First-principles data

Within r²SCAN, Ti2Al in I4/mmm is found to have a ΔHf of -0.30 eV/atom.
Within HSE, tetragonal CaRbSb in P4/nmm is found to have a computed lowest direct bandgap of 2.27 eV, a density of 3.32 g/cm^3 and an energy relative to competing phases of -94 meV/atom.
Li2AgFeF6 in R3 was studied in r2SCAN+U, where its volume equals 11.5 Å3/atom.
tetragonal SnTeY2 in P4/mmm was studied in r²SCAN, where its electron-phonon resistivity at 300 K equals 24.9 micro-ohm cm.
Within r²SCAN, tetragonal AgCl5Li4 in I4/mmm is found to have a r2SCAN high-frequency relative permittivity of 3.17.
Within PBEsol with the coupling to phonons, tetragonal CuIrZr4 in I422 is found to have a linear specific heat coefficient of 31.73 mJ/(mol K²).
Within r²SCAN, tetragonal double perovskite strontium zinc tungstate is found to have a magnetic moment of 0.00 Bohr magnetons per atom.
Within r²SCAN, SmSiBO5 in P31 is found to have a hydrostatic piezoelectric strain constant of 0.9 pC/N, a minimum principal converse piezoelectric coefficient d with the field along the polar axis of -1.0 pC/N, a largest shear piezoelectric strain constant of 2.8 pC/N and a k²_max (thickness-shear mode) of 0.8 %.
zircon-type YAsO4 in I41/amd was studied in a calculation of effective masses (r2SCAN on HSE06's structure, without spin-orbit coupling), where its average hole effective mass (r2SCAN) equals 3.27 m0, its conduction-band density of states effective mass equals 0.49 m0, its minimum directional electron effective mass equals 0.47 m0, its largest principal value of the conduction-band effective mass tensor equals 0.51 m0, its vertical energy gap from the conduction band edge to the next band up equals 2.00 eV and its hole density-of-states effective mass equals 5.19 m0.
Within anisotropic Eliashberg theory in PBEsol, rhombohedral As2NaSn2 in R-3m is found to have a Tc obtained by solving the anisotropic Eliashberg equations of 1.8 K. As measured, it has a superconducting temperature of 1.3 K (by resistivity and specific heat, on single crystals).
GeTe in Pnma was studied in r2SCAN+rVV10, where its ΔHf equals -0.01 eV/atom. When GeTe (R3m) is measured, the formation enthalpy is -7.8 kcal/mol (298 K).
orthorhombic Au2Ca in Imma was studied in r2SCAN+rVV10, where its bandwidth of hyperbolic dispersion equals 0.00 eV, its chroma C* equals 7, its CIELAB L* equals 79, its a* equals -7, its b* component in CIE L*a*b* color space equals 2 and its lowest plasma energy Ep over electric-field directions equals 4.66 eV.